When the neutral C interstitial (C_i) in divanadium hydride (V2H) in #141 (periodic cell with 24 atoms) is calculated with DFT (r2SCAN), the largest displacement magnitude among host-lattice atoms is 1.839 Å.

When HfZr3O8 in Pmm2 is calculated with DFT (PBE), the theoretical largest energy gap near the Fermi level is 4.150 eV and the theoretical gap between the highest occupied and lowest unoccupied levels is 4.150 eV.

When a (11-20) slab of CoPd in #187 (5.3 Å slab) is calculated with DFT (PBEsol), the surface energy per unit area is 2.11 J m⁻².

We ran DFT (r2SCAN) on the (110) surface of TiNbRuAl2 in I4mm (8.7 Å film) and found that its electronic density of states near the Fermi level (within about 0.2 eV) is 0.560 states/eV per atom.

When a (001) slab of rock-salt tin monoarsenide (17.1 Å slab) is calculated with r²SCAN+D3(BJ) (remark: doubtful: it includes the strain energy of another functional's geometry), the surface energy per unit area is 0.67 J m⁻².

When anti-NiAs-type niobium(III) nitride is calculated with DFT (PBE), the ΔEf is -1.15 eV per atom. Experimentally, NbN (phase not stated) has a formation enthalpy of -236.4 kJ/mol (298.15 K).

We ran DFT (PBEsol) on MgHg2Te3 in I-4m2 and found that its average volume per atom is 34.1 Å³/atom.

When zinc-blende aluminum monophosphide is calculated with MACE-MPA-0 (machine-learned potential), the average volume per atom is 20.7 Å³/atom.

When a substitutional Sb impurity at the Se site (Sb_Se) (site 2 of 4) in HfMoSe4 in #164 (Sb doping level: 4.17%) is calculated with PBE+D3(BJ), the unit cell dimension a is 3.419 Å, the length of lattice vector c is 25.76 Å, the mean distance between the dopant and its 3 nearest neighbours is 3.063 Å and the relative change in volume per atom is -0.499 %.

We ran DFT (LDA) on a two-dimensional structure of α-germanium(II) selenide in #62 (number of layers: 1) and found that its electron affinity (EA) is 3.94 eV. In the lab, GeSe (Pnma) shows an electron affinity of 4.27 eV (ionisation energy less the band gap).

When lead monoselenide (PbSe) in #63 is calculated with HSE06@PBE, the theoretical direct gap Eg,dir is 1.212 eV. When PbSe (rocksalt, Fm-3m) is measured, the smallest direct gap is 0.29 eV (300 K, direct).

We ran PBEsol0 on In4GaSb3As2 in #8 (remark: doubtful: it includes the strain energy of another functional's geometry) and found that its ΔE_mix vs. Imm2 In4GaAs5 and Imm2 In4GaSb5 is 25.69 meV atom⁻¹.

When neutral antisite Al on the Ag sublattice (Al_Ag) in AgAl in #187 (in the aluminum-rich limit, using a cell of 36 atoms) is calculated with PET-OMat-S (machine-learned potential), the defect formation enthalpy ΔHf is 0.42 eV.

We ran MS2 on a (010) slab of ordered Sn0.25Ge0.75Te in #8 (6.3 Å slab) and found that its ionization potential is 4.69 eV.

We ran HSE06@PBE on a (10-10) slab of wurtzite Si0.5Ge0.5 (6.8 Å layer with hydrogen surface passivation) and found that its ionization potential is 4.89 eV.

When a (100) slab of TiNbO4 in #65 (9.9 Å slab) is calculated with DFT (PBE), the electronic density of states near the Fermi level (within about 0.2 eV) is 0.452 states/eV per atom.

When a substitutional Au impurity at the Zn site (Au_Zn) in smithsonite (zinc(II) carbonate) in #167 (1-in-6 replacement) is calculated with PBE+D3(BJ), the net magnetic moment of the simulation cell (spin only) is 1 Bohr magnetons and the largest atomic spin magnetic moment is 0.498 Bohr magnetons.

We ran rev-vdW-DF2 on the (100) surface of HfTiN2 in P4/nmm (4.7 Å film) (remark: doubtful: it includes the strain energy of another functional's geometry) and found that its surface energy per unit area is 3.15 J m⁻².

We ran PET-MAD-S 1.6+D3(BJ) (machine-learned potential) on a two-dimensional structure of ordered In0.5Ga0.5Se in #160 (number of layers: 1) and found that its cleavage energy Ecl is 0.30 J m⁻².

We ran SevenNet-0 (machine-learned potential) on SnSi2Ge3 in #44 and found that its min. optical phonon freq. at Γ (imag. as negative) is 66.69 cm-1.

We ran DFT (LDA) on the (110) surface of CsCl-type LaHg in Pm-3m (16.6 Å film) (remark: doubtful: it includes the strain energy of another functional's geometry) and found that its surface energy per unit area is 0.87 J m⁻².

When Cu3TaSeS3 in #160 is calculated with DFT (r2SCAN), the theoretical Eg is 2.00 eV.

We ran DFT (PBE) on the (100) surface of LaRhSi3 in I4mm (8.5 Å film) (remark: doubtful: it includes the strain energy of another functional's geometry) and found that its surface energy per unit area is 1.12 J m⁻².

We ran PET-MAD-S 1.6 (machine-learned potential) on CsSrBrCl2 in #99 and found that its Hill-averaged shear modulus GH is 8.21 GPa, its modulus of elasticity (Hill average) is 21.25 GPa, its maximum phonon frequency at Γ (simulation cell) is 237.4 cm-1, its polycrystalline Poisson's ratio ν (Hill average) is 0.295, its aggregate compressional wave velocity VP is 2.980 km/s and its aggregate shear-wave velocity VS is 1.608 km/s.

We ran DFT (PBEsol) on a (11-20) slab of Sn2Si3C2Ge3 in #160 (5.6 Å slab) and found that its electronic density of states near the Fermi level (within about 0.2 eV) is 0.331 states/eV per atom.

We ran DFT (PBEsol) on a (110) slab of PdNi3 in #47 (6.2 Å slab) and found that its theoretical Eg is 0.00 eV.

We ran DFT (PBEsol) on a (11-20) slab of CuPt-ordered InP0.5As0.5 in #160 (4.2 Å slab) and found that its surface energy per unit area is 0.50 J m⁻².

When a two-dimensional structure of GeAsSe is calculated with DFT (PBEsol), the ionization potential is 5.69 eV.

When a (110) slab of Hf2Au in #139 (4.5 Å slab) is calculated with WC (remark: doubtful: it includes the strain energy of another functional's geometry), the surface energy per unit area is 2.01 J m⁻².

When a (11-20) slab of delafossite PtCoO2 (4.2 Å slab) is calculated with DFT (PBEsol), the vacuum work function is 4.67 eV.

We ran MACE-MPA-0 (machine-learned potential) on a neutral missing Pt atom (v_Pt) in L10-ordered PtFe (in the platinum-rich limit, using a cell of 32 atoms) (remark: not the ground state) and found that its defect formation enthalpy ΔHf is 2.19 eV.

When a substitutional Pb impurity at the Al site (Pb_Al) (12-fold site) in Pt3Zn3Al2 in #6 (1-in-8 replacement) is calculated with DFT (LDA), the electronic density of states near the Fermi level (within about 0.4 eV) is 0.298 states/eV per atom.